Computed values

formula & symmetry & system & measured & functional & remark & result \\
\hline
ZnTlAlO$_4$ (zinc thallium aluminum oxide) & R3m & - & - & DFT (PBE) & without LO-TO splitting & highest-frequency Γ mode without LO–TO splitting 631 cm⁻¹ \\
EuSrAsI & R3m & - & - & DFT (r2SCAN) & - & largest local magnetic moment (spin contribution) 6.555 Bohr magnetons \\
HfWN2 & P-6m2 & +2.4% biaxial strain in the (0001) plane & - & DFT (PBE) & - & lattice constant a 3.037 Å; cell parameter along the c axis 5.622 Å; calculated density 14.44 g/cc; mean NN distance 2.214 Å; shortest W–X distance (X in the first shell) 2.180 Å; d$_{max}$ from W to its first coordination shell 2.180 Å \\
GeSiO$_4$ & Ima2 & P = 3 GPa & - & revTPSS & - & atomic volume 16.1 Å³ per atom \\
Pt$_2$NiCu$_3$ intermetallic & P$\bar{3}$m1 & under biaxial strain of +2% in the (0001) plane & - & DFT (PBE) & - & atomic volume 13.6 Å³ per atom \\
LaCo2GeSi & I4mm & - & - & DFT (PBE) & without LO-TO splitting & highest-frequency Γ mode without LO–TO splitting 368 cm⁻¹ \\
ferroelectric lithium metatantalate & - & uniaxially strained by +1.5% along [11$\bar{2}$0], zero transverse strain & - & DFT (PBE) & - & lowest optical phonon frequency at Γ (imaginary shown as negative) 130.8 cm⁻¹ \\
β-cobalt monoaluminide & - & - & Debye temperature = 630 K (calorimetric, adiabatic low-temperature calorimetry) & DFT (PBEsol) & - & elastic stiffness c44 152.4 GPa; Poisson's ratio (Hill) 0.246; isotropic aggregate V$_P$ 7.458 km/s; polycrystalline transverse sound velocity 4.329 km/s; θ$_D$ from the mean sound velocity 638.5 K \\
Co$_4$Fe$_2$InGe (cobalt iron indium germanide) & P4/nmm & - & - & DFT (PBE) & - & largest local magnetic moment (spin contribution) 2.899 Bohr magnetons \\
antifluorite dilithium selenide & Fm$\bar{3}$m & - & - & DFT (PBE) & - & directionally averaged hole effective mass (harmonic mean) 0.585 mₑ \\
Sr$_2$CoMnO$_5$ (strontium cobalt manganese oxide) & P4/mmm & uniaxially strained by -1.2% along [001] & - & MACE-MPA-0 (machine-learned potential) & - & strain energy E$_s$ 1.078 meV per atom; σ (uniaxial, tension positive) -2.251 GPa \\
Zn$_2$Ni$_3$O$_5$ (zinc nickel oxide) & R$\bar{3}$m & FM state & - & DFT (PBE) & - & atomic volume 9.7 Å³ per atom \\
LaNiC2 & Amm2 & - & - & WC & - & E$_{form}$ -0.31 eV atom⁻¹ \\
GeZnO$_2$ & R$\bar{3}$m & - & - & revPBE & doubtful: it includes the strain energy of another functional's geometry & E$_{form}$ -0.80 eV atom⁻¹ \\
PdIr & R-3m & - & - & DFT (PBEsol) & - & atomic volume 14.3 Å³ per atom \\
RuIr intermetallic & P$\bar{6}$m2 & under biaxial strain of -1% in the (0001) plane & - & rev-vdW-DF2 & - & theoretical band-gap energy 0.00 eV \\
Sn$_2$GeSi$_3$N$_8$ & Pm & under biaxial strain of +1.2% in the (001) plane & - & DFT (PBEsol) & - & theoretical band-gap energy 1.87 eV \\
GeTiO$_2$Te & I4mm & - & - & DFT (PBE) & doubtful: it includes the strain energy of another functional's geometry & E$_{form}$ -1.49 eV atom⁻¹ \\
boron nitride & P$\bar{6}$m2 & P = 1.5 GPa & BN (hexagonal, AA' stacking, P63/mmc) at ambient pressure: highest zone-centre phonon = 1367 cm⁻¹ (infrared spectroscopy) & rev-vdW-DF2 & without LO-TO splitting & highest-frequency Γ mode without LO–TO splitting 1353 cm⁻¹ \\
BaPdNiAs$_2$ (barium palladium nickel arsenide) & I$\bar{4}$m2 & under biaxial strain of -1% in the (110) plane & - & DFT (PBEsol) & - & theoretical band-gap energy 0.00 eV \\
Pd2Ni2GeSi3 & Pm & - & - & SevenNet-0 (machine-learned potential) & doubtful: it relaxed to a cell whose proportions differ from the given one's by over 8% & lowest optical phonon frequency at Γ (imaginary shown as negative) 83.99 cm⁻¹ \\
alpha-Sn & Fd-3m & - & - & DFT (PBE) & - & total DOS at the Fermi energy 0.070 states/eV per atom \\
Ti$_3$Ge$_2$Si & P6$_3$/mmc & - & - & PET-OMAD-S (machine-learned potential) & - & E$_{form}$ -0.49 eV atom⁻¹ \\
ScZn$_2$Te$_3$F & P$\bar{6}$m2 & - & - & PET-MAD-S 1.6 (machine-learned potential) & - & atomic volume 21.4 Å³ per atom \\